PBEsol gives cubic perovskite bismuth iron oxide a crystal density of 9.452 g cm⁻³, a mean nearest-neighbour (NN) spacing of 2.058 Å, a lattice parameter a of 3.802 Å and an average of the 6 shortest interatomic distances from the Fe site of 1.901 Å. Experiment gives BiFeO3 (rhombohedral R3c) a density of 8.33 g/cm³ (powder, X-ray density, XRD Rietveld). PET-OMAD-S (machine-learned potential) gives orthorhombic PbAu2P2 (space group #63) (+0.75% (001) biaxial strain) an energy relative to the unstrained structure of 1.112 meV/atom and an average in-plane stress (tensile positive) of 1.138 GPa. PBE gives rhombohedral AlB4N5 (space group #160) (+2% (10-10) biaxial strain) a calculated bandgap energy of 2.46 eV. PBE predicts that TiSi3O8 (space group Immm) has a calculated smallest direct gap of 1.736 eV. r2SCAN gives orthorhombic Ti3HfO8 (space group #21) a volume of 12.1 Å³/atom. rVV10+U gives WMoO4 (space group P-421m) (on the lattice of WHfO4) an electronic DOS in a window of about ±0.4 eV centered on the Fermi energy of 0.328 states/eV per atom, a spin polarization ratio near the Fermi energy of -54.13 % and a largest local magnetic moment (spin contribution) of 2.211 μ_B. PBEsol gives a sheet of WMoTe4 (+1.5% uniaxial strain in its plane, at right angles to a shortest lattice vector) a lateral strain ε_lat (in-plane) of -0.261 %. r2SCAN predicts that trigonal HgSiN2 (space group #156) (P = 2.5 GPa) (remark: doubtful) has an electronic DOS in a window of about ±0.2 eV centered on the Fermi energy of 0.057 states/eV per atom. r2SCAN predicts that SnSiO4 (space group Cmmm) has a volume of 9.8 Å³/atom. PBE+D3(BJ) predicts that rhombohedral germanium carbide (space group #166) (remark: doubtful) has a c-axis length of 20.61 Å. PBE predicts that BaSrZrPbO6 (space group Pmmm) has an effective mass of electrons of 0.29 m_0. PBE predicts that cubic perovskite potassium lead tribromide has a volume of 42.5 Å³/atom. PBE+D3(BJ) predicts that Nb2S3Te (space group P-3m1) has a calculated bandgap energy of 0.00 eV. PBE+D3 predicts that cubic potassium hexabromoselenate(IV) (space group #225) (ε_[111] = -1%, uniaxial) (remark: doubtful) has an effective mass of electrons of 0.35 m_0. SCAN predicts that rock-salt ZrN (space group Fm-3m) has a volume of 12.0 Å³/atom. When it is measured, the volume is 11.99 Å³/atom (diffraction). HSE06@PBE predicts that tetragonal LiPN2 (space group #122) (-1% (001) biaxial strain) has a calculated smallest direct gap of 5.938 eV.